compound & symmetry & case & observed & theory & remark & result \\
\hline
monoclinic Cu$_{2}$AuAgF$_{12}$ & #5 & - & - & vdW-DF2 & - & maximum atom-resolved spin moment 0.586 Bohr magnetons \\
monoclinic SnPbS$_{2}$ & #14 & 2D slab, 3 layers & - & HISS & - & VBM depth below vacuum 4.9 eV \\
orthorhombic CuTi$_{5}$ & #65 & nickel-for-copper substitution (NiCu), 1 in 6 & - & DFT (r2SCAN) & - & cell parameter a 3.984 angstrom; b-axis length 12.04 angstrom; cell parameter along the c axis 4.034 angstrom; average distance from the dopant site to its 12 nearest neighbors 2.792 angstrom; volume change per atom -0.245 % \\
monoclinic NiNbZrP & #11 & (010) surface, 8.9 Å film & - & DFT (r2SCAN) & - & specific surface energy 2.4 J/m2 \\
AuGa$_{5}$Te$_{8}$ & C2, #5 & neutral vacancy on the Ga sublattice (V$_{\mathrm{Ga}}$) (site 4 of 4), 56-atom cell, chemical potentials of the pure elements & - & hybrid DFT (HSE06) & doubtful: it includes the strain energy of another functional's geometry & defect formation enthalpy ΔH$_{f}$ 2.4 eV \\
tetragonal Li$_{4}$OBr$_{2}$ & #139 & (100) surface, 3.9 Å film & - & DFT (r2SCAN) & - & electron affinity 1.5 eV \\
anti-bixbyite trimagnesium dinitride & - & - & formation enthalpy = -461 kJ/mol (cubic) & PBEsol+D3(BJ) & doubtful: it includes the strain energy of another functional's geometry & ΔE$_{f}$ -0.9 eV per atom \\
orthorhombic ordered Zn$_{0.5}$Cd$_{0.5}$S$_{0.75}$Se$_{0.25}$ & #25 & - & - & DFT-PBEsol & - & ΔE$_{f}$ -0.7 eV per atom \\
CuP2 & P21/c & - & a = 5.8, b = 4.806, c = 7.526 Å (X-ray diffraction, on the paper's own axes) & DFT-PBEsol & - & cell parameter a 5.743 angstrom; b-axis length 4.765 angstrom; cell parameter along the c axis 7.438 angstrom \\
monoclinic Pt$_{2}$ZrS$_{2}$Se$_{4}$ & #8 & 2D slab, 4 layers & - & HSE06+D3 & - & calculated direct gap E$_{g}$,dir 1.601 eV \\
tetragonal CuNb$_{4}$Si & #124 & silver-for-copper substitution (AgCu), 1 in 8 & - & DFT-PBEsol & - & substitutional energy 1.2 eV \\
tetragonal Ti$_{5}$Se$_{4}$ & #87 & nickel-for-titanium substitution (NiTi) (12-fold site), 1 in 15 & - & DFT (r2SCAN) & - & density of states N(E) averaged over approximately E$_{F}$ ± 0.4 eV 0.732 states/eV per atom \\
Cs2TlTiBr6 & I4/mmm & - & - & DFT (r2SCAN) & - & maximum atom-resolved spin moment 0.899 Bohr magnetons \\
tetragonal PbSnBeMgAs$_{4}$ & #82 & - & - & DFT (r2SCAN) & - & ΔE$_{f}$ -0.2 eV per atom \\
monoclinic ordered In$_{0.6}$Ga$_{0.4}$P$_{0.4}$As$_{0.6}$ & #8 & (010) surface, 8.2 Å film & - & r2SCAN+D3(BJ)-ATM & - & VBM depth below vacuum 5.3 eV \\
orthorhombic chromium monoboride & - & (100) surface, 8.7 Å film & bulk CrB (orthorhombic, Bf type, Cmcm): band gap = 0 eV (metallic, no gap) & DFT-PBEsol & - & calculated VBM–CBM gap 0.0 eV \\